DFT results

Crystal; Symmetry; System; Theory; Remark; Conduction band minimum below the vacuum level [eV]; measured
In₃GaTe₄; Pm, No. 6; freestanding sheet, layer number N = 1; PBEsol+D3(BJ); doubtful; 4.1; -
WMoSe3Te; C2/m; sheet, 1 layer; r²SCAN+D3(BJ); doubtful; 4.1; -
(112̄0) BAlNP surface; R3m, No. 160; 9.5-Å-thick slab; SCAN; -; 3.9; -
Ga6Se5S; -; As substituting for Se (site 5 of 5) in a sheet, 1 in 15; DFT-r2SCAN; doubtful; 5.5; -
WMoS₂Se₂; Cm, No. 8; freestanding sheet, thickness of 2 layers; optB88-vdW; doubtful; 3.7; -
(112̄0) SnGeSeTe surface; R3m, No. 160; 6.3-Å-thick slab; DFT-PBEsol; -; 4.2; -
WMoTe₄; Cm, No. 8; freestanding sheet, layer number N = 1; RPBE; -; 3.6; -
(112̄0) In₂ScAlAs₄ surface; P3m1, No. 156; 8.4-Å-thick slab; DFT (LDA); -; 4.1; -
(112̄0) MgZnO₂ surface; P3m1, No. 156; 6.5-Å-thick slab; DFT-PBE; -; 3.1; -
(0 1 0) orthorhombic Cd₂SnO₄ surface; -; 10.1-Å-thick slab; DFT-PBE; -; 5.2; -
(1 1 0) rutile HfO₂ surface; P4₂/mnm, No. 136; 13.5-Å-thick slab; DFT-r2SCAN; -; 3.4; HfO2 (phase not stated): electron affinity 2.5 eV
PtS2; P-3m1; sheet, 2 layers; LAK; -; 4.7; -
Bi5SbTe9; -; sheet; LAK; -; 4.1; -
(112̄0) LiNbO3-type LiTaO₃ surface; -; 7.8-Å-thick slab; DFT-PBE; -; 3.9; -
rock-salt PbTe; Fm-3m; (001) surface, 13.1 Å film; DFT-HSE06; -; 3.4; PbTe (Fm-3m): electron affinity 4.6 eV (photoemission)
(1 1 0) SnSiC₂ surface; I4̄2d, No. 122; 8.4-Å-thick slab; DFT-PBE; -; 4.7; -